Calculated properties

NiPtRh6 in #187
functional: PBEsol
ΔEf: 0.1 eV per atom

TiSn2Ba3O9 in #123, -1.6% biaxial strain in the (100) plane
functional: PBEsol
energy difference ΔE with respect to the unstrained lattice: 7.900 meV per atom
half-trace of the in-plane stress tensor (compression negative): -5.740 GPa

Sr2K5As3 in #139
functional: MACE-MPA-0 (machine-learned potential)
cell volume per atom: 36 Å³ per atom

MoSi3O8 in #115, at 12 GPa
functional: RPBE
magnetic moment: 0.0 Bohr magnetons per atom

Cs2NaAlH6 in Fm-3m
functional: PBE
cell volume per atom: 16 Å³ per atom

L10 CoPt in P4/mmm, at 6 GPa
functional: PBEsol
lattice constant a: 2.640 Å
cell length c: 3.623 Å
ρ: 16.70 g/cm^3
average nearest-neighbor distance: 2.601 Å
shortest Pt–neighbor distance in the first coordination shell: 2.601 Å
first-shell Pt bond distance (max.): 2.640 Å
experiment: CoPt (P4/mmm) at ambient pressure: a = 2.691, c = 3.684 Å (diffraction); CoPt (phase not stated) at ambient pressure: density 15.7 g/cm³ (X-ray density)

Cu3Sn in Pm-3m
functional: SevenNet-0 (machine-learned potential)
cell volume per atom: 14 Å³ per atom
experiment: Cu3Sn (Cmcm): volume 14.29 Å³/atom (293 K, diffraction)

orthorhombic platinum silicide in #62, -1.6% uniaxial strain along [001]
functional: PBE
cell volume per atom: 15 Å³ per atom
experiment: unstrained PtSi (Pnma): volume 14.95 Å³/atom (diffraction)

PbCdSeTe in #25
functional: PBE+D3(BJ)
effective mass of electrons: 0.27 m0

HfZrTi2Se8 in Pmm2
functional: PET-MAD-S 1.6+D3(BJ) (machine-learned potential)
cell volume per atom: 25 Å³ per atom

MoW2Ta2 in #42, -2.4% uniaxial strain along [001]
functional: rev-vdW-DF2
electronic density of states near the Fermi level (within about 0.2 eV): 0.555 states/eV per atom
energy difference ΔE with respect to the unstrained lattice: 8.391 meV per atom
tension-positive uniaxial stress: -6.767 GPa

CaHI (calcium hydride iodide), sheet, on the lattice of CaHBr
functional: PBEsol
E_vac − E_VBM: 6.1 eV

GeSi5N8 in #6, +2.25% shear strain between [010] and [001]
functional: PET-OMat-S+D3(BJ) (machine-learned potential)
energy difference ΔE with respect to the unstrained lattice: 1.508 meV per atom
stress in shear: 1.987 GPa

SnSi2O6 in #5
functional: HSE06
calculated VBM–CBM gap: 5.2 eV

rutile titania, +2.4% biaxial strain in the (100) plane
functional: PBEsol
calculated minimum direct band gap: 1.873 eV
experiment: unstrained TiO2 (rutile, P42/mnm): smallest direct gap 3.2 eV

In3P2As in #9
functional: HSE06@PBE
calculated VBM–CBM gap: 1.0 eV